Benchmark for YbHg (Pm-3m)

Lattice constant a
- calculated, GGA-PBEsol: 3.664 Å
- calculated, r²SCAN: 3.702 Å
- experiment: 3.735 Å (CsCl type, 298 K)
- experiment: 3.731 Å (diffraction)

Volume
- calculated, GGA-PBEsol: 24.62 Å³/atom
- calculated, r²SCAN: 25.33 Å³/atom
- calculated, PET-OMat-S (machine-learned potential): 24.47 Å³/atom
- experiment: 26.05 Å³/atom (diffraction)
- experiment: 25.97 Å³/atom (diffraction)